{"compound": "tetragonal BaSrHfTiO6", "space_group": "#129", "method": "GGA-PBEsol", "volume [Å3/atom]": 13.2}
{"compound": "trigonal Sb2PI", "space_group": "#156", "system": "under 1.5 GPa", "method": "r2SCAN+D3(BJ)", "volume [Å3/atom]": 27.4}
{"compound": "cubic Sn2Ta2O7 (tin tantalum oxide)", "space_group": "#227", "method": "GGA-PBE", "volume [Å3/atom]": 14.0, "expt.": "volume = 13.08 Å³/atom (diffraction)"}
{"compound": "cubic Cd2SnSiO6", "space_group": "#225", "method": "MACE-MPA-0 (machine-learned potential)", "volume [Å3/atom]": 11.1}
{"compound": "tetragonal Ga5NSb4", "space_group": "#123", "method": "r²SCAN", "volume [Å3/atom]": 22.5}
{"compound": "hexagonal Ba-Ag-Bi compound BaAgBi", "space_group": "#194", "method": "GGA-PBEsol", "volume [Å3/atom]": 32.1, "expt.": "volume = 32.39 Å³/atom (diffraction)"}
{"compound": "monoclinic CaPbHfTiO6", "space_group": "#6", "method": "GGA-PBEsol", "remark": "doubtful: the cell's symmetry or starting geometry may have kept it from a lower structure", "volume [Å3/atom]": 13.0}
{"compound": "trigonal InGaSbAs", "space_group": "#156", "method": "GGA-PBE", "volume [Å3/atom]": 29.8}
{"compound": "trigonal AgInAsCl", "space_group": "#156", "system": "under biaxial strain of -1% in the (0001) plane", "method": "LDA", "volume [Å3/atom]": 26.2}
{"compound": "vacancy-ordered double perovskite Cs2TeCl6", "space_group": "Fm-3m", "system": "at 2 GPa", "method": "GGA-PBE", "volume [Å3/atom]": 30.2, "expt.": "Cs2TeCl6 (Fm-3m) at ambient pressure: volume = 31.65 Å³/atom (diffraction)"}
{"compound": "trigonal InBiS2 (indium bismuth sulfide)", "space_group": "#156", "method": "GGA-PBE", "volume [Å3/atom]": 38.5}
{"compound": "orthorhombic Cd3CS", "space_group": "#47", "method": "RPBE", "volume [Å3/atom]": 21.7}
{"compound": "Zr2Ti3", "space_group": "R-3m", "method": "PET-OMat-S (machine-learned potential)", "volume [Å3/atom]": 19.4}
{"compound": "monoclinic ordered Sn0.25Si0.75O2", "space_group": "#12", "method": "rigid-ion Morse (force field)", "volume [Å3/atom]": 9.2}
{"compound": "monoclinic Mg2CdZn5O8 (magnesium cadmium zinc oxide)", "space_group": "#8", "method": "LDA", "volume [Å3/atom]": 11.9}
{"compound": "rhombohedral TiBiRu2O6 (titanium bismuth ruthenium oxide)", "space_group": "#146", "system": "under biaxial strain of +2% in the (11-20) plane", "method": "GGA-PBEsol", "volume [Å3/atom]": 11.6}
{"compound": "tetragonal Cd2ZnTe3 (cadmium zinc telluride)", "space_group": "#119", "system": "under 2 GPa", "method": "GGA-PBEsol", "volume [Å3/atom]": 30.8}
{"compound": "Ru5CuAl6", "space_group": "Cmmm", "system": "-2.4% uniaxial strain along [001]", "method": "GGA-PBEsol", "volume [Å3/atom]": 13.0}
{"compound": "cubic BiTiO3 (bismuth titanium oxide)", "space_group": "#221", "system": "under 8 GPa", "method": "SCAN", "volume [Å3/atom]": 11.7}
{"compound": "monoclinic NbAs2 (niobium arsenide)", "space_group": "#12", "system": "initial space group C2/m", "method": "PET-OMat-S (machine-learned potential)", "volume [Å3/atom]": 18.6, "expt.": "volume = 18.01 Å³/atom (295 K, diffraction)"}
{"compound": "tetragonal VCoNiSi (vanadium cobalt nickel silicide)", "space_group": "#119", "system": "under 16 GPa", "method": "GGA-PBE", "volume [Å3/atom]": 10.8}
{"compound": "alpha-quartz SiO2", "space_group": "#154", "method": "GGA-PBE", "volume [Å3/atom]": 12.8, "expt.": "volume = 12.54 Å³/atom (diffraction)"}
{"compound": "monoclinic ordered InAs0.75Sb0.25", "space_group": "#8", "system": "-0.8% strain applied along the [100] axis", "method": "GGA-PBEsol", "volume [Å3/atom]": 29.7}
{"compound": "Zr2PtNi", "space_group": "Amm2", "method": "PET-OMAD-S (machine-learned potential)", "volume [Å3/atom]": 17.5}